crystal & symmetry & system & functional & result & measured \\
\hline
2H-SnS2 & #164 & +0.5% biaxial strain in the (0001) plane & PET-MAD-S 1.6+D3(BJ) (machine-learned potential) & strain energy 0.590 meV per atom; average in-plane stress (σxx + σyy)/2 (tensile > 0) 0.820 GPa & - \\
rhombohedral CaCN2 & #166 & at 20 GPa & GGA-PBEsol & atomic volume 12 Å³ per atom & CaCN2 (R-3m) at ambient pressure: volume 14.54 Å³/atom (diffraction) \\